Computed values

crystal & space group & case & method & remark & result & measured \\
\hline
Ga2Al5P7 & R3m & - & DFT (PBEsol) & - & C$_{13}$ 45.30 GPa; C$_{33}$ 168.5 GPa; C$_{44}$ 41.93 GPa; Poisson's ratio (Hill) 0.267; empirically estimated Vickers hardness 7.188 GPa; aggregate compressional wave velocity V$_P$ 7.237 km s⁻¹ & - \\
TiInSi & Cmcm & - & PET-OMAD-S (machine-learned potential) & - & average volume per atom 17 Å^3/atom & - \\
AlCZr & P4/nmm, tetragonal & - & r2SCAN meta-GGA & - & c-axis resistivity–mean free path product 14.45 10⁻¹⁶ Ω m² & - \\
Sn$_2$S$_3$ (tin sesquisulfide) & C2/m, monoclinic & - & r2SCAN+rVV10 & - & average volume per atom 23 Å^3/atom & Sn2S3 (Pnma): volume 23.34 Å³/atom (diffraction) \\
As$_3$AuTi$_2$ & P-4m2, tetragonal & - & HSE06 hybrid DFT & - & calculated band-gap energy 0.0 eV & - \\
CaMg$_3$Se$_4$ & Cm, monoclinic & -3.6% uniaxial strain along [010] & DFT (PBEsol) & - & E$_{strain}$ 3.882 meV atom⁻¹; uniaxial tensile stress (negative in compression) -1.266 GPa & - \\
Ga$_3$In$_3$P$_4$Sb$_2$ & Cm, monoclinic & +1.6% biaxial strain in the (001) plane & B3PW91 & - & calculated band-gap energy 1.0 eV & - \\
Bi$_2$In$_2$S & R-3m, rhombohedral & - & vdW-DF2 & - & density of states within about 0.2 eV of the Fermi energy 0.577 states/eV per atom & - \\
Rb2AuCuSe2 & C2/m & +1% uniaxial strain along [001] & HISS & - & calculated minimum vertical band gap 2.709 eV & - \\
ordered Ca$_2$MgSb$_{0.5}$As$_{0.5}$Bi & Cm, monoclinic & - & r2SCAN meta-GGA & - & lowest optical phonon frequency at Γ (imaginary shown as negative) 51.00 cm^-1 & - \\
Li2TlSbO4 & I-42m & on the lattice of Li2TlAsO4 & r2SCAN meta-GGA & - & avg. NN distance r$_{NN}$ 2.014 Å; average distance from the Sb site to its 4 nearest neighbors 1.882 Å & - \\
In3BP3Sb & P3m1 & - & PET-OMAD-S (machine-learned potential) & without LO-TO splitting & ω$_{max}$(Γ) 513 cm^-1 & - \\
BaGeIrO$_6$ & P312, trigonal & - & DFT (PBEsol) & not the ground state; doubtful & bulk modulus B$_0$ 100 GPa & - \\
WSi5C6 & C222 & - & DFT (PBEsol) & - & density of states within about 0.4 eV of the Fermi energy 0.397 states/eV per atom; G$_H$ 116.9 GPa; aggregate Young's modulus Y (VRH) 296.6 GPa; Poisson's ratio (Hill) 0.269; aggregate compressional wave velocity V$_P$ 8.560 km s⁻¹; v$_t$ (polycrystal) 4.814 km s⁻¹ & - \\
Cu$_4$Te$_4$Ti & I-42m, tetragonal & - & r2SCAN meta-GGA & without LO-TO splitting & ω$_{max}$(Γ) 281 cm^-1 & - \\
Pd3Pt3Ag2 & C2/m & - & HSE06 hybrid DFT & - & density of states within about 0.4 eV of the Fermi energy 0.672 states/eV per atom; highest Γ-point phonon frequency of the simulation cell 222.5 cm^-1 & - \\
V2ZnN & R-3m & - & r2SCAN meta-GGA & - & phonon-limited in-plane resistivity ρ$_{ab}$ at 300 K 22.50 uOhm cm; phonon-limited electrical resistivity ρ$_c$ at 300 K 19.16 uOhm cm; EPC constant λ 0.343; conduction-electron mean free path at 300 K 5.713 nm & - \\
AuTiZn$_2$ & Fm-3m, cubic & - & vdW-DF-cx & - & formation energy -0.2 eV atom⁻¹ & - \\
AuNb & P4/mmm, tetragonal & - & r2SCAN meta-GGA & - & density of states within about 0.4 eV of the Fermi energy 0.801 states/eV per atom & - \\
Cu$_4$LaLuNi$_6$ & P6/mmm, hexagonal & - & HSE06 hybrid DFT & - & calculated band-gap energy 0.0 eV & - \\
Ba2STe & P4/mmm & - & DD-RSH-CAM & - & calculated band-gap energy 2.9 eV & - \\
AlAsNTl & R3m, rhombohedral & - & DFT (PBEsol) & - & average volume per atom 18 Å^3/atom & - \\
Cu$_2$NaPS$_2$Se$_2$ & Fmm2, orthorhombic & - & HSE06 hybrid DFT & - & density ρ 4.011 g/cc; avg. NN distance r$_{NN}$ 2.256 Å; a-axis length 8.266 Å; b-axis lattice constant 8.606 Å; c-axis length 9.383 Å; mean bond length at the S site for 3-fold coordination 2.254 Å & - \\
COV$_2$ & P4/mmm, tetragonal & - & r2SCAN-L & not the ground state; doubtful & calculated band-gap energy 0.0 eV & - \\